Calculated properties

compound & symmetry & case & method & remark & result & experiment \\
\hline
Al3VO7 & R3m & on the lattice of Ga3VO7 & PBEsol & doubtful & effective mass of electrons 5.11 m0 & - \\
Co2AlPb2 & P-3m1, no. 164 & - & PBEsol & without LO-TO splitting & highest phonon wavenumber at q = 0 (without LO–TO splitting) 369 cm-1 & - \\
CaCo5 & P6/mmm, no. 191 & [11-20], [1-100] shear strain component = +3.6% & r2SCAN & - & computed Eg 0.00 eV & - \\
TiCuPt3Al & Amm2 & - & PBEsol & - & heat of formation -0.71 eV atom⁻¹ & - \\
arsenic & P4_2/mnm, no. 136 & - & rev-vdW-DF2 & - & volume per atom 22.4 Å3/atom & As (R-3m): volume 21.53 Å³/atom (diffraction) \\
Pt4GeSe5 & R-3m, no. 166 & - & r2SCAN & - & volume per atom 18.6 Å3/atom & - \\
TaAu2Pd & Pmmn & - & LAK & - & R at 589 nm 46.12 %; index of refraction at 589 nm 3.526; extinction coefficient at 589 nm 2.386; index of refraction at 193 nm 1.599; extinction coefficient at 193 nm 2.303 & - \\
Co2PtNi2Al5 & P4mm, no. 99 & - & PBEsol & - & heat of formation -0.70 eV atom⁻¹ & - \\